Calculated properties

formula  space group  system  method  remark  result  lab value
LiO2Y  No. 166  -  r²SCAN  -  atomic volume 12 Å³/atom  LiO2Y (P21/c): volume 12.87 Å³/atom (diffraction)
As27CuIIn27  No. 146  -  HSEsol  -  ρ_calc 5.70 g/cc; decomposition energy (negative if stable) 26 meV atom⁻¹  -
Ba8Ca2V6O25  P3  (0001) surface  r²SCAN  may be polar  surface formation energy 0.6 J/m²  -
Pt14CuGe  R3m  (02-21) surface  GGA-PBEsol  -  surface formation energy 1.9 J/m²  -